Task: estimate the DFT (PBEsol) result for BaSr2Ag3O6 (C2/m) (remark: doubtful: it relaxed to a cell whose proportions differ from the given one's by over 8%).
Answer: compression modulus 102 GPa

Task: estimate the PET-MAD-S 1.6 (machine-learned potential) result for LaRuSi2 (P2_1/m).
Answer: volume 19.1 Å³ per atom

Q: What does HSE06 hybrid DFT give for Co on the Ge site (Co_Ge) in Y5Ge3 (P6_3/mcm) (8.33% Co-doped)?
A: The N(E) within ~0.4 eV of EF is 0.448 states/eV per atom.

Task: estimate the r2SCAN+rVV10 result for Zn substituting for Si in SiS2 (P21/c) (1 in 12) (remark: doubtful: it includes the strain energy of another functional's geometry).
Answer: energy of substitution 3.14 eV

Q: What does HSE06 hybrid DFT give for a (001)-oriented Fe3Co2 surface (I4/mmm) (film thickness 21.1 Å)?
A: The calculated energy gap is 0.00 eV.

Q: What does DFT (PBEsol) give for Zr substituting for Ta (11-fold site) in Ta5Cu4Ge4 (P-1) (1 in 10)?
A: The N(E) within ~0.4 eV of EF is 0.314 states/eV per atom.

Task: estimate the HSE06 hybrid DFT result for K2PdHg2Cl8 (C2/m).
Answer: lattice parameter a 11.36 Å, b-axis lattice constant 6.916 Å, volumetric mass density 3.789 g/cm³, average nearest-neighbour interatomic distance 2.467 Å, conventional-cell β 106.6 degrees and average distance d_avg from Hg to the 2 nearest atoms 2.319 Å

Q: What does PBEsol+D3(BJ) give for a (100) thin film of CsAgBr2 (≈10 Å thick, Ag → Au substitution at the outermost Ag sites)?
A: The electron affinity χ is 3.08 eV.

Task: estimate the r2SCAN meta-GGA result for a (110)-oriented Ag3Cu7 surface (Pmmm) (film thickness 4.0 Å) (remark: doubtful: the cells may differ in a second way, such as a distortion that only some of them made, so their differences needn't come from the stated change).
Answer: surface formation energy 1.33 J m⁻²

Q: What does PET-OMat-S (machine-learned potential) give for SrCa2LaIr (P4/mmm)?
A: The elastic stiffness coefficient c44 is 15.87 GPa and the Poisson's ratio (Hill) is 0.265.

Task: estimate the r2SCAN meta-GGA result for FeCo4Ir7 (P2/m).
Answer: average distance d_avg from Fe to the 12 nearest atoms 2.627 Å and average distance d_avg from Co to the 12 nearest atoms 2.626 Å

Task: estimate the mBJ result for Hf on the Mg site (Hf_Mg) in pyrite-type MgO2 (substitution level 1/8).
Answer: calculated largest energy gap near the Fermi level 4.039 eV and calculated E_gap (HOMO-LUMO) 4.039 eV
As measured, MgO2 (Pa-3) has an optical gap of 4.41 eV (nanostructure, UV-Vis absorption).